Calculated properties

GGA-PBE gives PbP [P-3m1] a calculated band gap of 0.00 eV.
PET-OMat-S (machine-learned potential) gives AlZrHfAsTe2 [P-4m2] (2 + 2 superlattice) an elastic constant C44 of 62.66 GPa, a Poisson's ratio (Hill average) of 0.239, a longitudinal speed of sound in a polycrystal of 4.416 km/s, a transverse speed of sound in a polycrystal of 2.587 km/s and an elastic Debye temperature of 305.4 K.
GGA-PBEsol predicts that Ga3InAs2SbP [Pm] (1 + 1 superlattice) has a calculated band gap of 0.00 eV.
optB86b-vdW gives Zr4CN3 [C2/m] a formation energy of -1.77 eV/atom.
PBEsol+D3 predicts that a sheet of Ga2SeS (two layers, turned 180°, S over a hollow) has a calculated band gap of 1.74 eV.
DFT-LDA predicts that a two-dimensional (2D) nanosheet of cadmium bromide (CdBr2) has a calculated band gap of 3.27 eV.
HSE06@PBE gives Na4SiGeO6 [Cm] (2 + 2 superlattice) a calculated band gap of 5.35 eV.
optB88-vdW predicts that GaScCu2O4 [P-3m1] (1 + 1 superlattice) has a calculated band gap of 1.19 eV.
GGA-PBEsol predicts that CuCo [P4/mmm] (1 + 1 superlattice) has a net magnetic moment of 0.89 μB/atom.
GGA-PBE predicts that PtMnTe2 [Pmma] has a net magnetic moment of 0.81 μB/atom.
GGA-PBEsol gives Li2VSeS [Cmm2] (2 + 2 superlattice) a formation energy of -0.81 eV/atom.
GGA-PBE gives cubic cesium lead fluoride a volume of 23.5 Å³/atom. As measured, it has a volume of 22.12 Å³/atom (diffraction).
GGA-PBEsol predicts that TiHfSi2O8 [Cmmm] (2 + 2 superlattice) has a mean electron effective mass of 0.79 m_e.
r²SCAN gives KGeSb [P63mc] a volume of 32.1 Å³/atom.
r²SCAN gives Al3InP4 [Amm2] a mean electron effective mass of 0.33 m_e.
GGA-PBE gives IrPd [P-6m2] (3 + 3 superlattice) a density of states within about 0.4 eV of the Fermi level of 1.511 states/eV per atom.